Calculated properties

Within MACE-MPA-0 (machine-learned potential), HfCr3N4 in Pm-3m (remark: not the ground state; without LO-TO splitting) is found to have a top optical phonon of 513 cm⁻¹.
Within DFT-PBE, TiMoRe2 in Fm-3m (-2% biaxial strain in the (110) plane) (remark: without LO-TO splitting) is found to have a top optical phonon of 299 cm⁻¹.
LiAg2Al in P4/mmm was studied in DFT (r2SCAN) (remark: without LO-TO splitting), where its top optical phonon equals 364 cm⁻¹.
Li3AlN2 in I41/amd was studied in PET-OMat-S+D3(BJ) (machine-learned potential) (remark: without LO-TO splitting), where its top optical phonon equals 1004 cm⁻¹.
Within rigid-ion Morse (force field), SrSc2TiO6 in R3 (remark: without LO-TO splitting) is found to have a top optical phonon of 806 cm⁻¹.
Within MACE-MPA-0 (machine-learned potential), AgIn3 in P4/mmm (remark: without LO-TO splitting) is found to have a top optical phonon of 107 cm⁻¹.
Within DFT-PBEsol, Sc2AlN3 in P-3m1 (+1.6% uniaxial strain along [0001]) (remark: without LO-TO splitting) is found to have a top optical phonon of 690 cm⁻¹.
AlB2P2Sb in P3m1 (at a pressure of 2.5 GPa) was studied in DFT-PBE (remark: without LO-TO splitting), where its top optical phonon equals 713 cm⁻¹.
Within PET-OMat-S (machine-learned potential), Ti2HfCN2 in Immm (remark: without LO-TO splitting) is found to have a top optical phonon of 671 cm⁻¹.
Within DFT-PBE, ZrTiO4 in P21212 (-1.5% biaxial strain in the (010) plane, other dimensions held) (remark: without LO-TO splitting) is found to have a top optical phonon of 788 cm⁻¹. Experiment gives unstrained ZrTiO4 (zirconium titanate, Zr/Ti disordered, Pbcn) a highest zone-centre phonon of 790 cm⁻¹ (powder, Raman spectroscopy).
Within PET-OMAD-S (machine-learned potential), WRe3B8 in Imm2 (remark: without LO-TO splitting) is found to have a top optical phonon of 769 cm⁻¹.
Within DFT-PBE, TiIr2Al in P4/mmm (remark: without LO-TO splitting) is found to have a top optical phonon of 315 cm⁻¹.
Within DFT (r2SCAN), H2HfTeO6 in R-3 (remark: without LO-TO splitting) is found to have a top optical phonon of 1353 cm⁻¹.
WZr3Si4 in Pm was studied in PET-MAD-S 1.6 (machine-learned potential) (remark: without LO-TO splitting), where its top optical phonon equals 429 cm⁻¹.
Within DFT (r2SCAN), LiInOTe in Pmm2 (-2.25% biaxial strain parallel to (001), zero out-of-plane strain) (remark: doubtful: it relaxed to a cell whose proportions differ from the given one's by over 8%; without LO-TO splitting) is found to have a top optical phonon of 467 cm⁻¹.
A 2D sheet of Ga2S3 was studied in PET-OMat-S (machine-learned potential) (remark: without LO-TO splitting), where its top optical phonon equals 331 cm⁻¹.
Within SevenNet-l3i5 (machine-learned potential), Sr2ZrRuO6 in Pmna (remark: without LO-TO splitting) is found to have a top optical phonon of 824 cm⁻¹.
Hf3Sn3N8 in P-6 was studied in DFT-PBE (remark: without LO-TO splitting), where its top optical phonon equals 773 cm⁻¹.
2H-Au was studied in PET-OMat-S (machine-learned potential) (remark: without LO-TO splitting), where its top optical phonon equals 135 cm⁻¹.
Within PET-MAD-S 1.6 (machine-learned potential), ZnSnSSe in P4/mmm (remark: without LO-TO splitting) is found to have a top optical phonon of 125 cm⁻¹.
rutile SnO2 in P42/mnm was studied in DFT (LDA) (remark: without LO-TO splitting), where its top optical phonon equals 765 cm⁻¹. Measurements on it find a highest zone-centre phonon of 782 cm⁻¹ (rutile, single crystal, B2g).
MgTiO3 in R3m was studied in rigid-ion Morse (force field) (remark: without LO-TO splitting), where its top optical phonon equals 788 cm⁻¹. When MgTiO3 (R-3) is measured, the highest zone-centre phonon is 714 cm⁻¹ (powder, 293 K, Raman spectroscopy).
Within PET-OMat-S+D3(BJ) (machine-learned potential), CdI2-type HfSe2 (applied [11-20]–[0001] shear of +3%) (remark: without LO-TO splitting) is found to have a top optical phonon of 220 cm⁻¹.
Within SevenNet-0 (machine-learned potential), RuCoCu4Al6 in P2/m (remark: without LO-TO splitting) is found to have a top optical phonon of 432 cm⁻¹.
Within PET-OMat-S (machine-learned potential), YInN2 in Cm (remark: without LO-TO splitting) is found to have a top optical phonon of 546 cm⁻¹.
Zn3SSe2 in I-4m2 (uniaxially strained by -3% along [001]) was studied in Stillinger-Weber (force field) (remark: without LO-TO splitting), where its top optical phonon equals 437 cm⁻¹.
Al3AsSb2 in P3m1 (under biaxial strain of -2% in the (10-10) plane) was studied in PET-OMAD-S (machine-learned potential) (remark: without LO-TO splitting), where its top optical phonon equals 359 cm⁻¹.
Within DFT-PBE, alpha-Sc (remark: without LO-TO splitting) is found to have a top optical phonon of 228 cm⁻¹. In experiments on it, the highest zone-centre phonon is 230.5 cm⁻¹ (inelastic neutron scattering).
SiGe in Pmma (uniaxially strained by -1.6% along [001]) was studied in DFT-PBEsol (remark: without LO-TO splitting), where its top optical phonon equals 484 cm⁻¹. In the lab, Si0.5Ge0.5 (diamond-type random alloy, Fd-3m) shows a highest zone-centre phonon of 490 cm⁻¹ (film, 300 K, Raman scattering).
Within DFT-PBEsol, LaCuOSe in P4/nmm (lattice parameters set to LaCuOTe values) (remark: without LO-TO splitting) is found to have a top optical phonon of 403 cm⁻¹.
LaTi2TaO8 in I-4m2 was studied in MACE-MPA-0 (machine-learned potential) (remark: without LO-TO splitting), where its top optical phonon equals 860 cm⁻¹.
Within DFT (LDA), NiCuIn2 in P2/m (remark: without LO-TO splitting) is found to have a top optical phonon of 261 cm⁻¹.